We ran DFT (r2SCAN) on alpha-Co (space group P63/mmc, No. 194) (uniaxial strain ∥ [1-100]: +2%, transverse dimensions constant) (remark: doubtful: the result may have an error that comes from the set-up or the analysis) and found that its lowest optical phonon frequency at Γ (imaginary shown as negative) is -294.4 cm-1.
When wurtz-kesterite Cu2S4SiZn (+1% [100] uniaxial strain) is calculated with DD-RSH-CAM, the theoretical band gap E_g is 3.65 eV. In experiments on unstrained Cu2S4SiZn (α, orthorhombic), the band gap is 3.25 eV.
When Ba4AlGa3O10 (space group Fmm2) is calculated with DFT (r2SCAN) (remark: without LO-TO splitting), the highest optical phonon frequency at Γ is 732 cm-1.
We ran PET-OMAD-S (machine-learned potential) on In2S2Se (space group Imm2, No. 44) and found that its ΔH_f is -0.51 eV per atom.
We ran DFT (PBEsol) on LaTi2NiPd (space group I4mm) and found that its compression modulus is 107 GPa.
When tetragonal PtS is calculated with GFN1-xTB (tight binding) (remark: doubtful: it relaxed to a cell whose proportions differ from the given one's by over 8%), the V/N is 18.6 Å3/atom. Experimentally, PtS (P42/mmc) has a volume of 18.36 Å³/atom (diffraction).
We ran DFT (r2SCAN) on CrF5Rb2 (space group P4/mmm, No. 123) and found that its V/N is 18.7 Å3/atom. As measured, CrF5Rb2 (Pnma) has a volume of 16.11 Å³/atom (diffraction).
We ran GAM on VPt3 (space group Pm-3m) (+3% uniaxial strain along [001]) and found that its net spin moment is 0.32 μB/atom. Measurements on unstrained VPt3 (Cu3Au type, Pm-3m) find a saturation moment per atom of 0.0253 μB (atomically ordered).